Simulation summary

According to MACE-MPA-0 (machine-learned potential), a 2D form of MoS$_{2}$ (remark: without LO-TO splitting) has a highest zone-center phonon of 449 cm-1.
At the DFT (PBEsol) level, MgO$_{2}$Zn (space group #8) (-1% [100] uniaxial strain) shows a lattice constant a of 11.59 Å, a lattice constant b of 3.282 Å, a lattice constant c of 5.615 Å, a density of 4.277 g/cm³, a mean distance to the nearest neighbour of 1.966 Å and a shortest distance from O to its first shell of neighbours of 1.961 Å.
At the DFT (PBE) level, CaMnTe$_{2}$ (space group #12) shows a volume of 28.5 Å³/atom.
According to DFT (PBE), In4BAl3N8 (space group Cm) has a calculated smallest direct gap of 0.709 eV.
According to r2SCAN meta-GGA, Si$_{3}$Ti$_{3}$V$_{2}$ (space group #193) (+1.5% (10-10) biaxial strain) has a volume of 14.5 Å³/atom.
According to DFT (PBE), Ag$_{5}$Cu$_{2}$In$_{3}$ (space group #6) (+3% (001) biaxial strain) has a density of states within about 0.2 eV of the Fermi level of 0.338 states/eV per atom, an energy relative to the unstrained cell of 7.320 meV/atom and a mean in-plane stress, positive in tension of 1.853 GPa.
At the r2SCAN meta-GGA level, CuNi$_{2}$O$_{3}$ (space group #164) shows a density of states within about 0.2 eV of the Fermi level of 0.432 states/eV per atom, a spin polarisation near the Fermi level of 100 % and a largest spin moment on one atom of 1.556 μB.
According to EAM (force field), B2 AlNi (space group #221) has a volume of 13.3 Å³/atom. When it is measured, the volume is 11.96 Å³/atom (diffraction).
According to PBE+D3, CuPt-ordered AsGa$_{2}$P has a formation energy of -0.41 eV/atom.
According to DFT-LDA, pyrite-type RuSe$_{2}$ has a bulk modulus of 159 GPa.
According to DFT (PBE), Au$_{3}$GaMg$_{3}$Sb (space group #160) (in the Ag$_{3}$Au$_{3}$GaSb lattice) has a mean distance to the nearest neighbour of 2.810 Å and a mean distance from the Mg site to its first shell of neighbours of 3.054 Å.
According to PBE+D3(BJ), HfSe$_{4}$Ta (space group #12) (-2% (001) biaxial strain) has a calculated band gap of 0.00 eV.